When Ge2P2Te5 [P-3m1, no. 164] is calculated with PBEsol (remark: doubtful: the gap is so narrow that the bands may be inverted), the harmonic average of the effective mass of holes over crystal directions is 0.178 m_0.
In the lab, SeOF2 (Pca21) at ambient pressure shows a volume of 16.44 Å³/atom (diffraction). When seleninyl fluoride (SeOF2) [P1, no. 1] (at 3 GPa) is calculated with HSE06+D3(BJ), the volume is 14.4 Å3/atom.
Measurements on unstrained ZnS (4-layer polytype, P63mc) find a volume of 19.81 Å³/atom (diffraction). We ran Stillinger-Weber (force field) on 4H-zinc sulfide [P63mc, no. 186] (uniaxial strain ε = +1.2% along [11-20]) and found that its volume is 19.8 Å3/atom.
When RuTa2 [Fmmm, no. 69] is calculated with MACE-MPA-0 (machine-learned potential), the volume is 16.6 Å3/atom.
Measurements on KTaO3 (Pm-3m) find a band gap of 3.5 eV (n-type). We ran HSE06 on cubic potassium tantalate and found that its calculated E_gap is 3.51 eV.
We ran PBEsol on LaBaF5 [C2/c, no. 15] (remark: without LO-TO splitting) and found that its maximum zone-center phonon frequency (no LO-TO splitting) is 419 cm-1.
We ran MACE-MPA-0 (machine-learned potential) on MgP2 [Pna21, no. 33] and found that its E_form is -0.36 eV/atom.
We ran r2SCANh on HgSn3Pb2Se6 [Cm, no. 8] and found that its calculated minimum direct band gap is 1.032 eV.
When Al2GaN3 [Cmc21, no. 36] is calculated with PBEsol, the volume is 10.8 Å3/atom.
When ZnCa2SSe2 [Cmc21, no. 36] is calculated with PBEsol, the speed of sound (shear waves, polycrystal) is 2.027 km s⁻¹ and the Debye temperature from elastic wave velocities is 226.7 K.
We ran PBEsol on InHgBa2 [Fm-3m, no. 225] (remark: without LO-TO splitting) and found that its maximum zone-center phonon frequency (no LO-TO splitting) is 89 cm-1.
When B5N3PAs [Imm2, no. 44] is calculated with HSE06, the calculated minimum direct band gap is 1.309 eV.